DFT results

With LDA, we obtain for In₃O₆Sc in R3 a volume of 12.3 Å³ per atom.
With DD-RSH-CAM, we obtain for ordered Sn₀.₅Si₀.₅O₂ in Cmmm (biaxially strained by +1% in the (010) plane) a computed band gap of 5.25 eV.
With HSEsol+SOC, we obtain for Ba₂FN in R-3m ((0001) plane strained biaxially by +2.4%, remaining dimensions unchanged) a computed band gap of 1.87 eV.
Calculations on ZrS2Br2 in C2/m with LDA yield a hole mass (harmonic mean over directions) of 2.731 m_e.
With r²SCAN+rVV10, we obtain for Ge₂RhSiSr in I4mm a density of states within about 0.2 eV of the Fermi level of 0.340 states/eV per atom.
With B1WC, we obtain for Ag₂NaTe₂Tl in P-3m1 (using the NaTlAu₂Te₂ cell parameters) a computed band gap of 1.09 eV.
Calculations on ordered In₀.₈Ga₀.₂P in I-4 (uniaxial strain ε = -3% along [100]) with PBEsol (remark: without LO-TO splitting) yield a highest zone-center phonon of 356 cm⁻¹.
With WC, we obtain for CaHfO₃ in Imma a computed smallest direct gap of 3.976 eV.
With PBEsol, we obtain for ordered In₂S₂Te₀.₅Se₀.₅ in Imm2 a volume of 30.8 Å³ per atom.
With HSE06, we obtain for C₃GePb₃Sn in R3m (remark: without LO-TO splitting) a highest zone-center phonon of 645 cm⁻¹.
Calculations on rock salt OTa with r2SCAN (remark: without LO-TO splitting) yield a highest zone-center phonon of 203 cm⁻¹.
With PBEsol, we obtain for ordered In₀.₄Ga₀.₂Al₀.₄N in I-4m2 a computed smallest direct gap of 1.011 eV.
Calculations on Ga2PbBr6 in R3 with SevenNet-0+D3(BJ) (machine-learned potential) yield a lowest optical phonon at the zone centre (negative if imaginary) of 22.71 cm⁻¹.
With MS2, we obtain for HfTiWPd in P4mm (remark: doubtful: it includes the strain energy of another functional's geometry) a formation energy of -0.34 eV per atom.
With SevenNet-l3i5 (machine-learned potential), we obtain for BaCuGa in P-6m2 (remark: doubtful: it relaxed to a cell whose proportions differ from the given one's by over 8%; without LO-TO splitting) a highest zone-center phonon of 178 cm⁻¹.
When Nb (Im-3m) is measured, the volume is 17.98 Å³/atom (diffraction). With PBEsol, we obtain for Nb in R-3m a volume of 17.5 Å³ per atom.
With HSE03, we obtain for SrRu2Si2 in I4/mmm a computed band gap of 0.00 eV.
Calculations on C₄Sn₃Ti in R3m with r2SCAN yield a hole mass (harmonic mean over directions) of 0.452 m_e.
Calculations on ordered Sr₀.₂₅Ca₀.₇₅Ge in Cm (uniaxial ε_[100] = +2%, ε⊥ = 0) with r2SCAN yield a density of states within about 0.2 eV of the Fermi level of 0.348 states/eV per atom, an energy relative to the unstrained cell of 3.155 meV/atom and a uniaxial stress, positive in tension of 1.885 GPa.
With RPA@r²SCAN, we obtain for LiZrRuSb in F-43m a formation energy of -0.69 eV per atom.
With r²SCAN+D3(BJ)-ATM, we obtain for OPdRb₂Se in Imm2 (remark: doubtful: differences from other cells or methods may come from unequal k-meshes, smearings or other settings) a static dielectric constant of 8.8.
Calculations on Ca₃SSe₂ in P-3m1 (at 1 GPa) with r2SCAN yield a change in volume of -1.726 %.
Calculations on LiAgAlGaS4 in I-4 with r2SCAN yield an electron effective mass of 0.30 electron masses.
With PBEsol, we obtain for B₄Ga₃P₇ in I-4m2 (at 1.5 GPa) a lowest optical phonon at the zone centre (negative if imaginary) of 80.37 cm⁻¹.
With PBEsol+SOC, we obtain for AuBiCa in F-43m a density of states within about 0.2 eV of the Fermi level of 0.110 states/eV per atom.
Calculations on HfRu₂Si in Fm-3m with LAK yield a computed band gap of 0.44 eV.
With PBEsol, we obtain for ordered Mg₀.₅Cd₁.₅GeO₄ in R-3m (remark: doubtful) a static dielectric constant of 11.5.
With mBEEF, we obtain for YMoN3 in Cmcm a volume of 13.6 Å³ per atom.
Calculations on Ba₂Lu₂O₅ in P4/mmm (at 4 GPa) with PBEsol+D3(BJ) yield a volume of 16.0 Å³ per atom.
Calculations on Li₂NaO₉Ta₃ in P-3m1 with MACE-MPA-0 (machine-learned potential) yield a volume of 12.6 Å³ per atom.
With r2SCAN, we obtain for Ge₅Pb₃ in Amm2 (remark: without LO-TO splitting) a highest zone-center phonon of 229 cm⁻¹.
With MACE-MPA-0+D3(BJ) (machine-learned potential), we obtain for ordered In₀.₅Ga₀.₅S₀.₅Se₀.₅ in P6₃mc (under +2.25% shear between [1-100] and [0001]) a lowest optical phonon at the zone centre (negative if imaginary) of 20.89 cm⁻¹.